Simulation summary

Task: estimate the PET-OMat-S (machine-learned potential) result for a sheet of Nb3MoS8 in Cm (1 layer) (remark: doubtful: it includes the strain energy of another functional's geometry).
Answer: ΔE_f -0.98 eV per atom

Q: What does r2SCAN+D3(BJ) give for a neutral Te-on-In antisite defect in InSbTe3 in R3m, no. 160 (35-atom supercell, referenced to the pure elements) (remark: doubtful: it includes the strain energy of another functional's geometry)?
A: The formation enthalpy is 1.37 eV.

Task: estimate the DFT-LDA result for a (11-20) film of potassium bismuth sulfide KBiS2 (~10 Å thick, outermost K replaced by Rb).
Answer: E_vac − E_CBM 3.24 eV

Q: What does GGA-PBEsol give for InGaPSb in Pm, no. 6?
A: The ΔE_f is -0.14 eV per atom.

Task: estimate the r²SCAN result for the (001) surface of cassiterite (SnO2) (9.6 Å thin film) (remark: doubtful: it includes the strain energy of another functional's geometry).
Answer: surface energy σ 2.19 J m⁻²

Q: What does optB88-vdW give for HfOTe in P3m1, no. 156?
A: The density of states N(E) averaged over approximately E_F ± 0.2 eV is 0.287 states/eV per atom and the average v_F is 3.270 10⁵ m/s.

Task: estimate the GGA-PBEsol result for the (010) ordered In0.5Al0.5N surface in Pmc2_1, no. 26 (11.5 Å thin film).
Answer: E_vac − E_CBM 4.23 eV

Q: What does GGA-PBEsol give for Ti2NbAl3 intermetallic in P-3m1, no. 164?
A: The ΔE_f is -0.27 eV per atom.

Q: What does HSEsol give for the (110) surface of In3PAs2 in C2221 (5.7 Å film)?
A: The E_vac − E_CBM is 3.44 eV.

Task: estimate the PBE+D3(BJ) result for a sheet of NbSSe in R3m, no. 160 (4-layer slab).
Answer: average nearest-neighbour interatomic distance 2.507 angstrom, height difference Δz between the highest and lowest atoms 21.56 angstrom and average interlayer spacing 6.103 angstrom

Task: estimate the LAK result for a neutral vacant N site (next to 1 Ge and 2 Si) in ordered Ge0.5Si2.5N4 in I-4, no. 82 (28-atom supercell, referenced to the pure elements) (remark: doubtful: it includes the strain energy of another functional's geometry).
Answer: formation enthalpy 4.45 eV

Task: estimate the GGA-PBE result for the scandium aluminum indium oxide ScAlIn2O6 in R3, no. 146.
Answer: volume 11.6 Å³ per atom

Q: What does DFT-LDA give for a sheet of β-MoTe2 (1 layer thick) (remark: doubtful: it includes the strain energy of another functional's geometry)?
A: The ΔE_f is -0.22 eV per atom.

Task: estimate the r²SCAN result for the (010) surface of BaAg2TiS4 in I222 (10.5 Å film).
Answer: valence band maximum below the vacuum level 5.65 eV

Q: What does DFT-LDA give for a sheet of Sn2Ge2H (outermost H replaced by Br)?
A: The average nearest-neighbour interatomic distance is 2.492 angstrom, the height difference Δz between the highest and lowest atoms is 16.11 angstrom and the nearest-neighbour separation between a substitutional atom and the host film is 2.462 angstrom.

Q: What does DFT-LDA give for Al4B4N4AsP3 in P-6m2 (remark: doubtful: it includes the strain energy of another functional's geometry)?
A: The alloy formation enthalpy from the P-6m2 parent compounds AlBNAs and AlBNP is -3.447 meV per atom.

Task: estimate the SevenNet-l3i5 (machine-learned potential) result for Ti2NbCo9 intermetallic in Cmmm, no. 65.
Answer: ΔE_f -0.27 eV per atom

Q: What does r²SCAN give for RuPt intermetallic in Pmn2_1, no. 31?
A: The unit-cell parameter a is 2.738 angstrom, the unit-cell edge length b is 8.932 angstrom, the lattice constant c is 4.738 angstrom, the ρ_calc is 16.98 g/cm³, the average nearest-neighbour interatomic distance is 2.651 angstrom and the minimum atomic pair distance r_min is 2.610 angstrom.

Task: estimate the HSE result for a Pb-for-Al substitution in wurtzite AlP in P6_3mc, no. 186 (sublattice concentration 1/18) (remark: doubtful).
Answer: total spin magnetic moment of the cell 1 μB

Task: estimate the PBEsol0 result for a neutral Si-on-Os antisite defect (13-fold site) in osmium silicide OsSi in R3, no. 146 (32-atom supercell at +1% (111) epitaxial strain).
Answer: computed widest band gap in the vicinity of the Fermi level 0.706 eV and computed E_gap (HOMO-LUMO) 0.000 eV
Measurements on undoped OsSi (P213) find a band gap of 0.34 eV (direct).

Task: estimate the r²SCAN result for Hf2SiGeO8 in Cmmm, no. 65.
Answer: bulk modulus 251 GPa

Q: What does revTPSS give for Si substituting for As in LaRhAs in I41md (25% Si)?
A: The density of states N(E) averaged over approximately E_F ± 0.4 eV is 0.581 states/eV per atom.

Task: estimate the GGA-PBE result for the (110) bcc Au surface (9.2 Å thin film) (remark: doubtful: it includes the strain energy of another functional's geometry).
Answer: surface energy σ 0.68 J m⁻²
Measurements on Au (Fm-3m) find a mean surface energy of 1.41 J/m² (at melting point, in vacuum, zero creep).

Q: What does GGA-PBE give for TiMo2Si6 in C222?
A: The ΔE_f is -0.50 eV per atom.

Task: estimate the GGA-PBE result for the (001) surface of RuCoSi2 in P21 (13.7 Å film) (remark: doubtful: it includes the strain energy of another functional's geometry).
Answer: surface energy σ 1.90 J m⁻²

Task: estimate the SevenNet-l3i5 (machine-learned potential) result for the (0001) surface of Mn3Sn intermetallic in P6_3/mmc, no. 194 (6.5 Å thin film).
Answer: surface energy σ 1.15 J m⁻²

Task: estimate the HSE result for the (100) Ruddlesden–Popper Cs2CdCl4 surface (8.1 Å thin film).
Answer: valence band maximum below the vacuum level 6.74 eV

Q: What does r2SCAN+D4 give for the (001) surface of α-cristobalite SiO2 in P43212 (5.3 Å film)?
A: The E_vac − E_CBM is 4.06 eV.
Experimentally, SiO2 (amorphous) has an electron affinity of 0.9 eV (300 K, approximate).

Q: What does GGA-PBE give for neutral interstitial Cu in magnesium manganese sulfide MgMnS2 in Pm, no. 6 (simulation box of 32 atoms) (remark: doubtful)?
A: The total spin magnetic moment of the cell is 0.139 μB and the largest atomic spin magnetic moment is 4.132 μB.

Task: estimate the DFT-LDA result for the (0001) β-Si3N4 surface (7.3 Å thin film).
Answer: valence band maximum below the vacuum level 6.07 eV

Task: estimate the HSEsol result for zincblende AlAs.
Answer: computed bandgap energy 2.05 eV
Experiment gives AlAs (F-43m) a band gap of 2.16 eV.

Task: estimate the DFT-LDA result for GaB3P4 in P-43m, no. 215.
Answer: average electron effective mass 0.23 m_0